- YNiSi (P6$_{3}$/mmc, No. 194): r²SCAN formation energy -0.82 eV/atom
- CaSnF$_{6}$ (R$\bar{3}$, No. 148): r2SCAN+rVV10 formation energy -3.36 eV/atom
- ScPt$_{2}$Cd (Fm$\bar{3}$m, No. 225): r²SCAN formation energy -0.90 eV/atom
- Fe$_{12}$Al$_{4}$C$_{3}$ (Im$\bar{3}$m, No. 229): r²SCAN formation energy -0.02 eV/atom
- GeSi2O6 (C2/c): HSE06 formation energy -2.43 eV/atom
- HfO$_{2}$ (P$\bar{3}$m1, No. 164): r2SCAN+rVV10 formation energy -3.54 eV/atom; vs measured: HfO2 (P21/c): formation enthalpy = -1145 kJ/mol (298 K, Barin thermochemical tables)
- AgBS$_{2}$ (I$\bar{4}$2d, No. 122): r2SCAN+rVV10 formation energy -0.34 eV/atom
- Ba$_{8}$Cu$_{3}$(HAsO$_{4}$)(AsO$_{4}$)$_{6}$(SO$_{4}$) (P1, No. 1): r2SCAN+U formation energy -2.15 eV/atom